When MgCd2SeTe2 [Cm] (at 2 GPa) is calculated with PBEsol, the lowest optical phonon frequency at Γ (imaginary shown as negative) is 33.23 cm^-1, the directionally averaged lattice thermal conductivity κL at 300 K is 2.776 W m⁻¹ K⁻¹ and the direction-averaged lattice contribution to the thermal conductivity at 300 K with every element isotopically pure is 2.803 W m⁻¹ K⁻¹. When TiNbAu [P4/nmm] is calculated with r2SCAN, the lowest optical phonon frequency at Γ (imaginary shown as negative) is 83.48 cm^-1. We ran revTPSS on the La-Zn-Al compound LaZnAl [P4/nmm] and found that its E_form is -0.34 eV atom⁻¹. We ran PBEsol on the Ba-Ni-Ga compound BaNiGa [P6_3/mmc] and found that its E_form is -0.22 eV atom⁻¹. When calcium indium selenide (CaIn2Se4) [I422] is calculated with AFQMC, the atomisation energy per atom is 3.546 eV atom⁻¹. We ran r2SCAN on gold gallium selenide (AuGaSe2) [R-3m] and found that its E_form is -0.34 eV atom⁻¹. We ran HSE06+D3(BJ) on SbScSeSTe [Cm] and found that its E_form is -1.09 eV atom⁻¹. We ran TASK on AlBP2 [P-4m2] (at 4 GPa) and found that its calculated Eg is 1.09 eV. When BaNi2Al2 [C2/m] is calculated with PBEsol+DMFT, the maximum long-time d-shell magnetic moment in the paramagnetic phase is 0.048 Bohr magnetons, the maximum equal-time d-shell moment is 0.928 Bohr magnetons and the effective mass enhancement is 1.135. We ran PET-OMat-S (machine-learned potential) on SiGeO4 [I-4m2] and found that its directionally averaged lattice thermal conductivity κL at 300 K is 27.81 W m⁻¹ K⁻¹, its lattice thermal conductivity perpendicular to the c axis at 300 K is 26.09 W m⁻¹ K⁻¹, its c-axis κ_lat at 300 K is 31.25 W m⁻¹ K⁻¹ and its direction-averaged lattice contribution to the thermal conductivity at 300 K with every element isotopically pure is 28.44 W m⁻¹ K⁻¹. We ran HSE06 on In3Al2P3As2 [Imm2] (-1% biaxial strain in the (001) plane) and found that its calculated Eg is 1.61 eV. We ran r2SCAN+D3(BJ)-ATM on lithium tin bromide (LiSnBr3) [P2_1/m] (+3.38% shear strain between [100] and [010]) (remark: without LO-TO splitting) and found that its top zone-centre optical mode is 345 cm^-1. When Zn2ScNO2 [Cmc2_1] is calculated with r2SCAN, the lowest optical phonon frequency at Γ (imaginary shown as negative) is 121.3 cm^-1. We ran r2SCAN on BaSF [C2/m] and found that its calculated Eg is 2.76 eV. As measured, it has a band gap of 2.7 eV (optical reflectance). We ran HSE06 on the Y-La-In-Sn compound YLaInSn [F-43m] (remark: without LO-TO splitting) and found that its top zone-centre optical mode is 117 cm^-1. We ran r2SCAN+SOC on the Mg-Rh compound MgRh5 [R32] and found that its mean atomic volume is 14.0 Å^3/atom. We ran PBEsol on the Sc-Mo compound ScMo5 [C2/m] (-1.5% biaxial strain in the (001) plane) and found that its lowest optical phonon frequency at Γ (imaginary shown as negative) is 150.8 cm^-1. We ran PBEsol on Mo3Sn [Pm-3n] (on the lattice of Mo3Al) and found that its room-temperature resistivity is 12.5 μΩ cm. When Ba2Ag5LaSe5S [Cm] (+1% biaxial strain in the (010) plane, other dimensions held) is calculated with PBEsol, the E_strain is 1.815 meV/atom and the average in-plane normal stress (+ tensile, − compressive) is 1.144 GPa. When Ga2Al2P3Sb [C2] (at 6 GPa) is calculated with BEEF-vdW, the lowest optical phonon frequency at Γ (imaginary shown as negative) is 81.14 cm^-1. When alpha-KrF2 (at 2 GPa) is calculated with HSE06+D3, the unit cell dimension a is 4.017 angstrom, the c-axis lattice parameter is 6.444 angstrom, the D_calc is 3.890 g/cm3, the nearest-neighbor distance averaged over all atoms is 1.875 angstrom, the minimum first-shell coordination distance d_min of Kr is 1.875 angstrom and the longest Kr–neighbour distance in the first coordination sphere is 1.875 angstrom. When KrF2 (I4/mmm) at ambient pressure is measured, a = 4.179, c = 6.489 Å (single crystal, 148 K, single-crystal X-ray diffraction). When KrF2 (tetragonal) at ambient pressure is measured, the density is 3.24 g/cm³ (298 K). When CsSnFBr2 [P2_1/m] is calculated with HSE06, the mean atomic volume is 33.1 Å^3/atom. We ran AM05 on the Sr-Cd-Zn-In compound SrCdZn2In [Imm2] and found that its density of states within about 0.2 eV of the Fermi energy is 0.453 states/eV per atom. When Cd2Hg4STe5 [P3m1] is calculated with r2SCAN+rVV10+SOC, the mean atomic volume is 32.8 Å^3/atom.